Calculated properties

Al4B3Sb7 [Imm2]
functional: HSE06
computed lowest direct bandgap: 0.901 eV

orthorhombic CsPbBr3 [Pnma], -2% uniaxial strain along [001]
functional: r2SCAN
computed lowest direct bandgap: 3.365 eV

Cl3F [Cmc2_1]
functional: DD-r2SCANH
computed lowest direct bandgap: 6.713 eV

Y3AlO6 [R3], at 9 GPa
functional: PBE0@PBE
computed lowest direct bandgap: 7.191 eV

Pb2BeSSe2 [I4mm]
functional: r2SCAN
computed lowest direct bandgap: 0.609 eV

Ti2RuNiAs2 [I-42d]
functional: TASK
computed lowest direct bandgap: 0.810 eV

AlPb2TaO6 [I4/m], at 6 GPa
functional: ωB97X
computed lowest direct bandgap: 9.244 eV

H8NC3Cl [P2_1/c], +1.2% uniaxial strain along [010]
functional: PBEsol+D3
computed lowest direct bandgap: 5.965 eV

GaAlO3 [P2/m]
functional: GAM
computed lowest direct bandgap: 2.296 eV
lab value: GaAlO3 (alloy, R-3c): band gap = 6.45 eV (film, XPS energy-loss onset)

KScIn2Br6 [R3], at 6 GPa
functional: HSE06
computed lowest direct bandgap: 3.111 eV

PbTiAs2O8 [C2/m], +4.5% biaxial strain in the (010) plane
functional: LC-ωPBE
computed lowest direct bandgap: 9.899 eV

AgHF2 [P6_3/mmc]
functional: PBEsol
computed lowest direct bandgap: 1.397 eV

Zn5In2S8 [I-4m2]
functional: PBEsol
computed lowest direct bandgap: 1.525 eV
lab value: Zn5In2S8 (P3m1): band gap = 2.88 eV (powder, diffuse reflectance)

CH7In3O [P-1]
functional: HSE06+D3(BJ)
computed lowest direct bandgap: 2.361 eV

CuNiSbS3 [P212121]
functional: B3PW91
computed lowest direct bandgap: 1.752 eV

chalcopyrite AgInS2 [I-42d], +2.25% biaxial strain in the (001) plane, other dimensions held
functional: r2SCAN
computed lowest direct bandgap: 0.764 eV
lab value: unstrained AgInS2 (chalcopyrite, I-42d): band gap = 1.87 eV (direct)